Simulation summary

Ba3O(TeO3)2 (C2/c) by r²SCAN -> ΔHf -2.19 eV atom⁻¹
Bi2NiO4 (P4/ncc) by r²SCAN -> ΔHf -1.24 eV atom⁻¹
Be27TeS26 (F-43m) by r²SCAN -> ΔHf -1.18 eV atom⁻¹
CaPbN2 (R-3m) by r²SCAN+rVV10 -> ΔHf -0.21 eV atom⁻¹
Pt2CuAg (R-3m) by r²SCAN+rVV10 -> ΔHf -0.13 eV atom⁻¹
KNb2N3 (R-3m) by r²SCAN -> ΔHf -0.94 eV atom⁻¹
CoAu7Bi4Sb12 (R-3) by r²SCAN -> ΔHf -0.02 eV atom⁻¹
Li3Ta2VO6 (Cmcm) by r²SCAN -> ΔHf -2.59 eV atom⁻¹
Sr2Pt2In (C2/c) by r²SCAN+rVV10 -> ΔHf -0.89 eV atom⁻¹
MnPd15Se31I (P1) by r²SCAN+rVV10 -> ΔHf -0.30 eV atom⁻¹
AgTa4S8 (P6_3mc) by r²SCAN -> ΔHf -1.12 eV atom⁻¹
FrMgSb (P63/mmc) by r²SCAN -> ΔHf -0.58 eV atom⁻¹
ilmenite CdSnO3 (R-3) by r²SCAN -> ΔHf -1.64 eV atom⁻¹
Ni16Si8C (P-1), without spin polarization by r²SCAN -> ΔHf -0.40 eV atom⁻¹
K6Cu3MnTa2Se4S8 (Fddd) by r²SCAN -> ΔHf -1.12 eV atom⁻¹
CeTh3O8 (C2/m) by r²SCAN -> ΔHf -4.07 eV atom⁻¹
InH2F5 (P2_1/m) by HSE06+D3 -> ΔHf -2.13 eV atom⁻¹
Ge4Te3Se4 (P-3) by r²SCAN+rVV10 -> ΔHf -0.12 eV atom⁻¹
CrO(PO4) (P4/n) by r²SCAN -> ΔHf -2.10 eV atom⁻¹
Hf3Mo9N16 (P2/m) by r²SCAN -> ΔHf -0.94 eV atom⁻¹
Al2NbN4H2 (P6_3/mmc) by r²SCAN -> ΔHf -1.06 eV atom⁻¹
CaAg5Al7 (Imm2) by r²SCAN -> ΔHf -0.15 eV atom⁻¹
Sr3GaN3 (P6_3/m) by r²SCAN -> ΔHf -0.80 eV atom⁻¹
KBa14Bi6In6IO42 (R-3) by r²SCANh -> ΔHf -2.07 eV atom⁻¹
Ga3AsS3 (R3m) by r²SCAN -> ΔHf -0.68 eV atom⁻¹
altaite (PbTe) by r²SCAN+rVV10 -> ΔHf -0.49 eV atom⁻¹; vs experiment: formation enthalpy = -0.366 eV per atom (at 298 K)
CuCr2Cl6 (Cm) by r²SCAN -> ΔHf -1.26 eV atom⁻¹
Nb (P4_2/mnm) by r²SCAN -> ΔHf 0.08 eV atom⁻¹
Bi2MgCdZnI12 (P312) by r²SCAN -> ΔHf -0.69 eV atom⁻¹
Th2N2Po (I4/mmm) by r²SCAN -> ΔHf -1.98 eV atom⁻¹
CaIrSn2 (Cmcm) by rev-vdW-DF2 -> ΔHf -0.59 eV atom⁻¹
Ga(OH)2F (C2) by vdW-DF3-opt2 -> ΔHf -1.69 eV atom⁻¹